DFT results

GFN1-xTB (tight binding) run on beta-Cu₂HgI₄ (I-42m), +1.2% uniaxial strain along [110] finished: electron effective mass m* = 0.24 m₀
DFT-PBE run on Ba₄CaO₅ (I4/mmm), -1.6% biaxial strain in the (100) plane finished: theoretical lowest direct band-gap energy E_dir = 2.199 eV
rSCAN run on CdAl₄O₇ (C2/c), -1.2% uniaxial strain along [100] finished: strain energy = 0.873 meV atom⁻¹, uniaxial tensile stress (negative in compression) = -1.680 GPa
WC run on NaAgPdH₄ (P4/nmm) (remark: doubtful: it includes the strain energy of another functional's geometry) finished: energy difference ΔE with respect to the I-4m2 ordered configuration = -10.57 meV atom⁻¹
MACE-MPA-0 (machine-learned potential) run on SiGe (P3m1), at 4 GPa finished: atomic volume = 20.8 Å³ per atom
DFT-PBE run on Na₃LiBrCl₃ (Ima2) finished: mass per unit volume = 1.869 g/cc, mean nearest-neighbor separation = 2.552 Å, lattice constant a = 8.649 Å, b = 8.769 Å, unit-cell edge length c = 12.29 Å
DFT (LDA) run on Os₄Cd₃Si₃ (C2/m) finished: atomic volume = 14.6 Å³ per atom
GFN1-xTB (tight binding) run on wurtzite BeTe (P6₃mc) finished: Hill shear modulus = 59.06 GPa, Young's modulus (Voigt–Reuss–Hill average) = 144.8 GPa, stiffness matrix element C11 = 172.7 GPa, stiffness matrix element C12 = 53.41 GPa, stiffness matrix element C13 = 35.13 GPa, stiffness matrix element C33 = 201.5 GPa
DFT-r2SCAN run on InS (Fm-3m) finished: formation energy from the elements = -0.54 eV per atom; vs experiment: InS (Pnnm): formation enthalpy -138.1 kJ/mol, or -0.7157 eV/atom (298.15 K)
PBE0@PBE run on C (Fd-3m), -1.5% uniaxial strain along [110], other dimensions held finished: theoretical lowest direct band-gap energy E_dir = 7.351 eV; vs experiment: unstrained C (diamond, Fd-3m): smallest direct gap 7.4 eV (298 K)
DFT-PBEsol run on Al4P2AsSb (Pmm2), -1.5% uniaxial strain along [001] finished: strain energy = 1.135 meV atom⁻¹, uniaxial tensile stress (negative in compression) = -1.012 GPa
optB88-vdW run on ZrTiS₂Se₂ (P3m1) finished: atomic volume = 22.6 Å³ per atom
non-SCC DFTB (tight binding) run on 4H-SiC (P6₃mc), +1.6% uniaxial strain along [1-100] finished: atomic volume = 10.7 Å³ per atom; vs experiment: unstrained SiC (R3m): volume 10.33 Å³/atom (diffraction)
MACE-MPA-0 (machine-learned potential) run on TiTaNbAl₉ (Fmm2) finished: Hill shear modulus = 106.1 GPa, Young's modulus (Voigt–Reuss–Hill average) = 257.6 GPa
MACE-MPA-0 (machine-learned potential) run on AlInGa₂O₆ (P-3m1) finished: Hill shear modulus = 71.00 GPa, Young's modulus (Voigt–Reuss–Hill average) = 187.7 GPa, stiffness matrix element C11 = 268.4 GPa, stiffness matrix element C12 = 174.9 GPa, stiffness matrix element C13 = 106.2 GPa, stiffness matrix element C33 = 273.3 GPa
RPBE run on CdIn (R-3m) (remark: doubtful: it includes the strain energy of another functional's geometry) finished: ΔE (vs. Cmmm phase) = -3.34 meV atom⁻¹
PET-OMAD-S (machine-learned potential) run on Al₃P₂As (P-3m1) finished: Hill shear modulus = 46.11 GPa, Young's modulus (Voigt–Reuss–Hill average) = 119.1 GPa, stiffness matrix element C11 = 154.9 GPa, stiffness matrix element C12 = 60.26 GPa, stiffness matrix element C13 = 71.59 GPa, stiffness matrix element C33 = 140.1 GPa
SCAN run on LiBiHf2O6 (C2/m), -1.6% biaxial strain in the (001) plane finished: theoretical bandgap energy = 3.30 eV
DFT-PBEsol run on Cd5ZnP2BiAs (Amm2), +3% biaxial strain in the (001) plane finished: density of states within about 0.2 eV of the Fermi energy = 0.125 states/eV per atom, strain energy = 7.751 meV atom⁻¹, half-trace of the in-plane stress tensor (compression negative) = 1.753 GPa
SCAN run on PbAl₂TiO₆ (P4/mmm), on the lattice of PbAl2HfO6 (remark: doubtful) finished: electron effective mass m* = 1.21 m₀
SCC-DFTB (tight binding) run on Ag (C2/m), +2.4% biaxial strain in the (001) plane, other dimensions held finished: density of states within about 0.2 eV of the Fermi energy = 0.350 states/eV per atom, ⟨v_F⟩ = 11.44 10⁵ m/s, strain energy = 14.25 meV atom⁻¹, half-trace of the in-plane stress tensor (compression negative) = 4.693 GPa
HSE06@PBE run on Pb₂CdS₂Se (P-3m1) finished: theoretical lowest direct band-gap energy E_dir = 1.162 eV
DFT-PBE run on MnPtAlSn (F-43m), on the lattice of MnNiAlSn finished: density of states within about 0.2 eV of the Fermi energy = 0.679 states/eV per atom, ⟨v_F⟩ = 2.778 10⁵ m/s, spin polarization near the Fermi level = -67.47 %, max. atomic spin moment m_s = 3.199 Bohr magnetons
PET-MAD-S 1.6+D3(BJ) (machine-learned potential) run on TiSiC₂ (R3m), +1% biaxial strain in the (0001) plane finished: atomic volume = 11.7 Å³ per atom